C11H8BrN3O (P-1): calculated and measured properties

Volume
- calculated, r²SCAN+D3(BJ): 10.41 Å³/atom
- calculated, HSE06+D3: 10.87 Å³/atom
- calculated, r²SCAN+rVV10: 10.28 Å³/atom
- calculated, PET-OMat-S+D3(BJ) (machine-learned potential): 10.64 Å³/atom
- calculated, rVV10: 10.42 Å³/atom
- expt.: 10.68 Å³/atom (120 K, diffraction)
- expt.: 10.93 Å³/atom (173 K, diffraction)
- expt.: 10.80 Å³/atom (173 K, diffraction)